Simulation summary

- rock-salt sodium fluoride [Fm-3m, No. 225]: DFT (PBE) cell volume per atom 13 Å3/atom; vs measured: volume = 12.44 Å³/atom (303 K, diffraction)
- K2S2O4ClF [Pm]: HSE06@PBE calculated min. direct gap 2.807 eV
- EuAg8P4 [I4/m, No. 87]: PBE+U cell volume per atom 20 Å3/atom
- VNbS4 [Cmmm, No. 65]: DFT (LDA) magnetic moment per atom 0.0 μ_B/atom
- zinc-blende copper monochloride, +2% strain along [001], no Poisson relaxation: GW (G0W0@PBE) calculated energy band gap 1.6 eV; vs measured: unstrained CuCl (zincblende, F-43m): band gap = 3.42 eV (4 K, exciton absorption series)
- ScVGa2 [Pmmm, No. 47]: MACE-MPA-0 (machine-learned potential) bulk modulus 91 GPa
- Co3Bi2S2 [C2/m, No. 12]: DFT (PBE) calculated density 8.480 g/cm3, mean nearest-neighbor separation 2.312 Å, a-axis length 10.85 Å, unit-cell parameter b 8.014 Å, unit-cell edge length c 7.952 Å, ∠(a, c) of the conventional cell 131.7 deg
- w-boron nitride [P63mc, No. 186]: GLLB-SC me* 0.43 mₑ
- WS3 (tungsten(VI) sulfide) [Pm-3m, No. 221], at p = 4 GPa: GFN1-xTB (tight binding) density of states N(E) averaged over approximately EF ± 0.2 eV 0.401 states/eV per atom, avg. Fermi velocity vF 2.831 10⁵ m/s, ΔH relative to P6/mmm -52.52 meV per atom
- MoReSe4 [P-6m2], at 4.5 GPa: optB88-vdW calculated energy band gap 0.0 eV
- TiO2 (titanium(IV) oxide) [Fm-3m, No. 225], cell parameters taken from ZrO2: DFT (PBEsol) (remark: without LO-TO splitting) ω_max(Γ) 445 cm^-1; vs measured: unstrained TiO2 (rutile, P42/mnm): highest zone-centre phonon = 826 cm⁻¹ (Raman)
- manganese metagermanate ilmenite, uniaxial [0001] strain of +2%: DFT (PBEsol) a-axis length 4.996 Å, unit-cell edge length c 14.67 Å, calculated density 5.517 g/cm3, mean nearest-neighbor separation 1.930 Å, shortest O nearest-neighbour distance 1.893 Å, distance from oxygen to the furthest atom in its first coordination sphere 2.081 Å; vs measured: unstrained MnGeO3 (ilmenite, R-3): a = 5.015, c = 14.331 Å; unstrained MnGeO3 (orthopyroxene, Pbca): density = 4.777 g/cm³ (calculated from lattice constants, X-ray diffraction)
- TaNb2N3 [Amm2], +3% uniaxial strain along [010]: DFT (PBEsol) a-axis length 2.851 Å, unit-cell parameter b 3.019 Å, unit-cell edge length c 15.08 Å, calculated density 10.46 g/cm3, mean nearest-neighbor separation 2.207 Å, shortest N nearest-neighbour distance 2.192 Å
- In4AlAs5 [I-4m2], -0.8% uniaxial strain along [100]: DFT (PBEsol) cell volume per atom 27 Å3/atom
- Fe4MnNi2 [R-3m]: DFT (PBE) calculated density 8.081 g/cm3, mean nearest-neighbor separation 2.445 Å, a-axis length 4.041 Å, unit-cell edge length c 17.25 Å, average distance from the Mn site to its 8 nearest neighbors 2.477 Å
- BaPbZr2O6 [Pmm2, No. 25], +3% equibiaxial strain in (001), other strain components zero: DFT (LDA) me* 0.72 mₑ
- MgZnSe2 [R-3m, No. 166]: DFT (LDA) (remark: doubtful: the cell is unstable against strain in DFT) c44 47.50 GPa
- Ru3Rh2Al5 [P4/mmm, No. 123], -1% biaxial strain parallel to (100): vdW-DF-cx (remark: doubtful: it includes the strain energy of another functional's geometry) energy difference ΔE with respect to the unstrained lattice 4.511 meV per atom
- Ga2Al2N3As [R3m, No. 160]: DFT (PBE) density of states N(E) averaged over approximately EF ± 0.2 eV 0.156 states/eV per atom, G_VRH 40.48 GPa, polycrystalline Young's modulus (Hill) 109.6 GPa, c11 206.1 GPa, c12 57.39 GPa, c13 91.86 GPa
- Nb5Si3 (pentaniobium trisilicide) [P63/mcm, No. 193]: PET-OMat-S (machine-learned potential) cell volume per atom 17 Å3/atom; vs measured: Nb5Si3 (I4/mcm): volume = 15.91 Å³/atom (diffraction)
- Cd6S2Se3Te [P3m1]: PET-OMAD-S+D3(BJ) (machine-learned potential) G_VRH 13.89 GPa, polycrystalline Young's modulus (Hill) 38.49 GPa, c11 74.98 GPa, c12 49.50 GPa, c13 42.32 GPa, c33 86.13 GPa
- MoPN3 [Amm2, No. 38]: MACE-MPA-0 (machine-learned potential) heat of formation -0.3 eV/atom
- Ga3AlAs4 [Amm2]: RPBE+D3 cell volume per atom 23 Å3/atom
- Tm2HfV2Sb6 [Pmmn, No. 59]: DFT (PBE) a-axis length 5.795 Å, unit-cell parameter b 8.777 Å, unit-cell edge length c 10.06 Å
- FeNiP [Pm, No. 6], +2% biaxial strain parallel to (010): DFT (PBE) density of states N(E) averaged over approximately EF ± 0.2 eV 0.448 states/eV per atom, spin polarization around the Fermi energy -54.85 %, max. atomic spin moment ms 2.056 Bohr magnetons, mean in-plane normal stress in the tension-positive convention 5.434 GPa
- WS2 (tungsten(IV) sulfide) [P63/mmc, No. 194], +1.2% biaxial strain parallel to (0001): GFN1-xTB (tight binding) cell volume per atom 17 Å3/atom; vs measured: unstrained WS2 (P63/mmc): volume = 17.68 Å³/atom (diffraction)
- Hf2TaC3 [C2/m, No. 12]: optB88-vdW (remark: doubtful: it includes the strain energy of another functional's geometry) energy relative to the C2/m ordering with 50% unlike pairs -1.778 meV per atom
- Cs2LiBiCl6 [P4/mmm, No. 123]: DFT (PBEsol) heat of formation -1.6 eV/atom
- K2FeO3 [Cmcm, No. 63]: vdW-DF2 calculated energy band gap 0.5 eV
- Ga3AlAs2Bi2 [P3m1, No. 156]: PET-MAD-S 1.6 (machine-learned potential) c44 25.93 GPa, isotropic Poisson ratio (VRH) 0.256, polycrystalline longitudinal sound velocity 3.896 km s⁻¹, polycrystalline transverse sound velocity 2.231 km s⁻¹, ΘD (elastic) 245.0 K
- AuSn2 [Fm-3m, No. 225], cell parameters taken from PtSn2: DFT (PBEsol) mean nearest-neighbor separation 2.796 Å, average distance from the Au site to its 8 nearest neighbors 2.796 Å
- CrGaO3 [R32, No. 155], +1.5% biaxial strain parallel to (0001): DFT (PBEsol) cell volume per atom 10 Å3/atom